Calculated properties

Compound & Symmetry & Case & measured & Theory & Calculated band gap [eV] \\
\hline
HfTaNbWC$_4$ & Cm & -0.5% uniaxial strain along [001] & - & r2SCAN & 0.00 \\
Cd$_2$Zn$_4$S$_5$Te & P3 & - & - & GW (G0W0@r²SCAN) & 2.81 \\
cubic ScF$_3$ & - & - & - & PBE0 & 9.61 \\
ordered Ba$_{0.5}$Sr$_{2.5}$Au$_2$Zn$_2$As$_4$ & C2/m & at 2 GPa & - & HSE06 & 0.00 \\
In$_4$P & P-3m1 & - & - & LDA & 0.00 \\
epsilon-Cu$_3$Sn & Pmmn & +2.4% uniaxial strain along [010] & unstrained Cu3Sn (phase not stated): band gap 0 eV (a metal, no gap) & PBEsol & 0.00 \\
brownmillerite Ca$_2$Al$_2$O$_5$ & - & at 8 GPa & - & PBEsol & 3.80 \\
FePd$_6$Co & P4/mmm & - & - & LDA & 0.00 \\
LuTaO$_4$ & Cmc2$_1$ & +2% uniaxial strain along [001] & - & TASK & 4.57 \\
C15b MgLaNi$_4$ & - & +1.5% biaxial strain in the (001) plane & unstrained MgLaNi4 (F-43m): band gap 0 eV (a metal, no gap) & r2SCAN & 0.00 \\
La$_6$WO$_{12}$ & R-3 & - & - & r2SCAN & 3.54 \\
Mg$_3$Ni$_2$In$_2$ & R-3m & - & - & HSE06 & 0.00 \\